Zn$_2$SSe in P3m1 / WC / calculated band-gap energy 1.4 eV
Ge$_2$SSe, nanosheet / LDA / calculated band-gap energy 1.0 eV
AlPNAs in P-6m2 / vdW-DF-cx / calculated band-gap energy 0.0 eV
Al4TeSeS2 in P3m1, #156, P3m1 atomic arrangement with 25% mixed pairs / PBE+D3 / calculated band-gap energy 0.4 eV
ScInSi$_2$O$_7$ in C2, 12 GPa / HSE / calculated band-gap energy 5.8 eV
SnMgO$_2$, nanosheet, +3% uniaxial strain along the shortest lattice vector, other dimensions fixed / HSEsol / calculated band-gap energy 3.3 eV
Ba$_2$SrIrO$_6$ in Fm-3m, -2% strain applied along the [001] axis / r²SCAN (remark: not the ground state) / calculated band-gap energy 0.3 eV
Sc3In2Al3N8 in Cm / WC / calculated band-gap energy 1.8 eV
SnSi$_7$ in P-43m, ε$_{biax}$ = -1% in the (001) plane / GW (G0W0 from PBE) / calculated band-gap energy 0.6 eV
WMoSe$_4$ in P-3m1, ε$_{biax}$ = +3% in the (0001) plane / PBE0@PBE / calculated band-gap energy 1.8 eV [measured: Mo0.5W0.5Se2 (monolayer, P63/mmc): optical gap = 1.57 eV (monolayer, 300 K, photoluminescence)]
Ga$_2$SeS in P-6m2, -0.8% strain applied along the [1-100] axis / HSE06@PBE / calculated band-gap energy 1.8 eV
InAlN2 in P4/mmm / GGA-PBE / calculated band-gap energy 1.3 eV [measured: Al0.5In0.5N (alloy, wurtzite, P63mc): optical gap = 2.56 eV (film, sputtered on sapphire, degenerate n-type 10^20-10^21 cm-3, Burstein-Moss shifted)]